Simulation summary

When AuBiCl4 (Cmmm) is calculated with PBE0@PBE, the theoretical direct band gap is 2.730 eV. We ran LDA on zinc tin oxide (ZnSnO2) (P4mm, no. 99) and found that its theoretical direct band gap is 1.795 eV. When cubic BaTiO3 is calculated with HSE06, the theoretical direct band gap is 3.289 eV. Experiment gives it a band gap of 3.41 eV (thermal gap from high-temperature equilibrium conductivity (above 600 C), conductivity minimum vs PO2). We ran LDA on Cd6SeTe5 (Cm) and found that its theoretical direct band gap is 0.376 eV. When KMgH3 (Pm-3m) (+1.5% biaxial strain in the (001) plane) is calculated with PBEsol, the theoretical direct band gap is 4.449 eV. When a sheet of Bi4SeTe5 is calculated with HSE06@PBE, the theoretical direct band gap is 1.721 eV. We ran PBE0@PBE on BaAlGeH (P3m1) (-2.25% uniaxial strain along [0001], other dimensions held) and found that its theoretical direct band gap is 2.173 eV. We ran GW (G0W0 from PBEsol) on ZnSiN2 (P3m1, no. 156) (at 9 GPa) and found that its theoretical direct band gap is 2.090 eV. We ran GW (G0W0 from PBE) on magnesium zinc oxide (Mg2ZnO3) (I4/mmm, no. 139) (biaxial ε∥ = +1.6%, (001) plane) and found that its theoretical direct band gap is 5.178 eV. We ran HSE06@PBE on Ca2GeO4 (Pbam, no. 55) and found that its theoretical direct band gap is 4.664 eV. When PbCd4S4Se (I-4m2, no. 119) (biaxial ε∥ = -1.5%, (100) plane) is calculated with LDA, the theoretical direct band gap is 0.986 eV. When α′-AlH3 is calculated with HSE06@PBE, the theoretical direct band gap is 4.341 eV. When AlH3 (R-3c) is measured, the optical gap is 3.72 eV (powder, UV-vis diffuse reflectance absorption edge). We ran WC on Sc4InAlN6 (Cm) and found that its theoretical direct band gap is 1.343 eV. When CdBe3SSe3 (R3m, no. 160) is calculated with GW (G0W0 from PBE), the theoretical direct band gap is 3.596 eV. We ran LDA on aluminum chloride (AlCl3) (C2/m, no. 12) (at 2 GPa) and found that its theoretical direct band gap is 5.006 eV. When calcium aluminum hafnium oxide (CaAl2HfO6) (Imm2, no. 44) is calculated with revPBE, the theoretical direct band gap is 4.221 eV. When Zn6S2Se3Te (P3m1, no. 156) is calculated with HSE06@PBE, the theoretical direct band gap is 1.151 eV. We ran GFN1-xTB (tight binding) on a 2D sheet of ordered MoS1.5Se0.5 and found that its theoretical direct band gap is 1.399 eV. We ran HSE06 on Ba2SnTiO6 (P4/mmm) (-3% biaxial strain in the (001) plane) and found that its theoretical direct band gap is 3.540 eV. We ran HSE06 on strontium hafnium oxide (SrHfO3) (P63/mmc, no. 194) (lattice parameters set to SrTiO3 values) and found that its theoretical direct band gap is 4.922 eV. Experiment gives SrHfO3 (Pnma) a band gap of 6.1 eV (film, spectroscopic ellipsometry). We ran GW (G0W0 from PBE) on ordered Ge0.25Si0.75 (R3m, no. 160) and found that its theoretical direct band gap is 1.768 eV. When ScAlO3 (R32) (+1.5% biaxial strain in the (10-10) plane) is calculated with GW (G0W0 from PBE), the theoretical direct band gap is 7.015 eV. We ran WC on rhombohedral SnTe (remark: doubtful: the gap is so narrow that the bands may be crossed or inverted) and found that its theoretical direct band gap is 0.090 eV. Measurements on SnTe (NaCl type, Fm-3m) find a band gap of 0.3 eV. We ran r2SCAN on Na3PO4 (I-42m) (on the lattice of Na3VO4) and found that its theoretical direct band gap is 4.254 eV.